DFT results

DFT-r2SCAN run on LaAg2Si2 (Fmmm) finished: volume = 19.8 Å³/atom [measured: LaAg2Si2 (I4/mmm): volume = 19.63 Å³/atom (diffraction)]
AM05 run on thortveitite-type Sc2Si2O7 finished: calculated band gap = 4.43 eV
DFT-PBEsol run on K2AcSbSe4 (P2/m), fixed K2AcSbTe4 cell finished: lowest optical phonon at the zone centre (negative if imaginary) = -86.82 cm⁻¹
PET-MAD-S 1.6 (machine-learned potential) run on HfTi2Ga (P4/mmm) finished: volume = 17.4 Å³/atom
DFT-PBEsol run on Cd3Zn2Se2Te3 (R3m), (0001) plane strained biaxially by +1.5%, remaining dimensions unchanged finished: energy relative to the unstrained cell = 4.427 meV/atom, mean in-plane stress, positive in tension = 1.570 GPa
DFT-r2SCAN run on Sn2GeSTe2 (P3m1) finished: hole mass (harmonic mean over directions) = 0.273 m_e
PET-OMat-S+D3(BJ) (machine-learned potential) run on B5PAs3Sb (R3m) finished: bulk modulus = 130 GPa
PET-OMat-S (machine-learned potential) run on B2 IrAl finished: volume = 13.7 Å³/atom
DFT-r2SCAN run on Rb2KTlBr4 (P2/m) finished: volume = 39.1 Å³/atom
DFT-HSE06 run on TaRhCo (P63/mmc), biaxially strained by +3% in the (0001) plane finished: volume = 14.0 Å³/atom
DFT-r2SCAN run on Cu2CdGeTe4 (I-42m), +1.6% uniaxial strain along [001] finished: lowest optical phonon at the zone centre (negative if imaginary) = 44.63 cm⁻¹
DFT-r2SCAN run on NaHI2 (I4/mcm) finished: lowest optical phonon at the zone centre (negative if imaginary) = 10.99 cm⁻¹, mean electronic relative permittivity = 3.765, long-wavelength refractive index (mean over directions) = 1.940, birefringence (extraordinary less ordinary index) = -0.304
DFT-PBEsol run on KNa4CuO2Se (P4/mmm), under uniaxial strain of +1.5% in the [001] direction finished: energy relative to the unstrained cell = 1.113 meV/atom, uniaxial stress, positive in tension = 1.123 GPa
HSE06+D3 run on BiTeBr (P21/m) finished: calculated smallest direct gap = 2.052 eV [measured: BiTeBr (P3m1): smallest direct gap = 0.59 eV (absorption edge)]
DFT-PBEsol run on D019 YMg3 (P63/mmc) finished: volume = 24.4 Å³/atom
DFT-r2SCAN run on Mg3CdPt4In4 (P-43m) finished: density = 9.291 g/cm³, mean distance to the nearest neighbour = 2.735 Å, lattice constant a = 6.339 Å, mean distance from Mg to its 4 nearest neighbours = 2.735 Å, mean distance from Cd to its 4 nearest neighbours = 2.773 Å